{"compound": "Al4P3As", "space_group": "R-3m", "method": "r²SCAN", "formation energy [eV/atom]": -0.4}
{"compound": "Mo3W", "space_group": "Pm-3n", "method": "GGA-PBEsol", "density of states within about 0.2 eV of the Fermi level [states/eV per atom]": 0.566}
{"compound": "Hf3Ru2Au", "space_group": "P4/mmm", "method": "GGA-PBEsol", "lowest optical phonon at the zone centre (negative if imaginary) [cm⁻¹]": 54.35}
{"compound": "Sr4SeS3", "space_group": "Cmmm", "method": "LDA+SOC", "hole mass (harmonic mean over directions) [m_e]": 0.477, "shear modulus (Hill average) [GPa]": 35.50, "Young's modulus (Hill average) [GPa]": 87.96, "highest zone-centre vibration of the computed cell [cm⁻¹]": 239.4, "Poisson's ratio (Hill average)": 0.239, "longitudinal speed of sound in a polycrystal [km/s]": 5.008}
{"compound": "Mg4GeS5", "space_group": "I4", "method": "WC", "volume [Å³/atom]": 18}
{"compound": "Pb2Cd2S3Te", "space_group": "Pm", "system": "+4.5% uniaxial strain along [010]", "method": "GGA-PBEsol", "lowest optical phonon at the zone centre (negative if imaginary) [cm⁻¹]": 22.56, "mean electronic relative permittivity": 9.172, "long-wavelength refractive index (mean over directions)": 3.029}
{"compound": "InMnCo2", "space_group": "Fm-3m", "method": "PBEsol+DMFT", "largest lasting moment of a d shell in the paramagnet [μB]": 3.586, "largest instantaneous moment of a d shell [μB]": 3.740}
{"compound": "EuAuGe", "space_group": "P-6m2", "method": "optB86b-vdW+U", "remark": "doubtful", "density of states within about 0.2 eV of the Fermi level [states/eV per atom]": 0.363}
{"compound": "Zn2Ag2Cu2Y", "space_group": "Imm2", "method": "PET-OMat-S (machine-learned potential)", "formation energy [eV/atom]": -0.2}
{"compound": "Ag2La2O5", "space_group": "C2/m", "method": "optB88-vdW", "density of states within about 0.2 eV of the Fermi level [states/eV per atom]": 0.282}
{"compound": "Zn2PBr", "space_group": "P-4m2", "method": "PET-OMAD-S (machine-learned potential)", "shear modulus (Hill average) [GPa]": 20.98, "Young's modulus (Hill average) [GPa]": 55.14, "elastic constant C11 [GPa]": 106.9, "elastic constant C12 [GPa]": 17.87, "elastic constant C13 [GPa]": 35.22, "elastic constant C33 [GPa]": 61.53}
{"compound": "H2HgNCl", "space_group": "Pmma", "system": "+0.5% uniaxial strain along [010]", "method": "HSE06+D3", "remark": "without LO-TO splitting", "highest zone-center phonon [cm-1]": 3403}
{"compound": "LiAuSi2", "space_group": "P-6m2", "method": "GGA-PBEsol", "volume [Å³/atom]": 29}
{"compound": "PdAu3", "space_group": "P6_3/mmc", "experiment": "PdAu3 (alloy, Fm-3m): formation enthalpy = -32 kJ/mol (298 K, direct reaction calorimetry)", "method": "r2SCAN+rVV10", "formation energy [eV/atom]": -0.1}
{"compound": "SnPbSr2O6", "space_group": "P2_1/c", "system": "external pressure of 4 GPa", "method": "HSE12", "calculated smallest direct gap [eV]": 2.964}
{"compound": "TaScSr2O6", "space_group": "R-3", "method": "r2SCAN+D3(BJ)-ATM", "volume [Å³/atom]": 13}
{"compound": "chalcopyrite CdGeAs2", "space_group": "I-42d", "system": "+3% uniaxial strain along [110]", "method": "LDA", "volume [Å³/atom]": 25}
{"compound": "SnCaKRbO4", "space_group": "P2/m", "method": "r²SCAN", "volume [Å³/atom]": 15}
{"compound": "ZnNb2", "space_group": "I4/mmm", "method": "GGA-PBEsol", "formation energy [eV/atom]": 0.0}
{"compound": "CdZnSr4", "space_group": "Cmmm", "method": "GGA-PBEsol", "bulk modulus [GPa]": 20}
{"compound": "Cu2ZnSiS4", "space_group": "Pmn21", "system": "at 5 GPa", "method": "r²SCAN", "lowest optical phonon at the zone centre (negative if imaginary) [cm⁻¹]": 62.13, "mean electronic relative permittivity": 6.779, "long-wavelength refractive index (mean over directions)": 2.604}
{"compound": "Nb3Ta2TiC3", "space_group": "R3", "method": "MACE-MPA-0 (machine-learned potential)", "remark": "doubtful: the cell is unstable against strain in DFT", "bulk modulus [GPa]": 233}
{"compound": "Nb2HfS6", "space_group": "P-31m", "method": "LDA", "lowest optical phonon at the zone centre (negative if imaginary) [cm⁻¹]": 100.2}
{"compound": "ZnSn2N", "space_group": "C2/m", "method": "GGA-PBEsol", "volume [Å³/atom]": 18}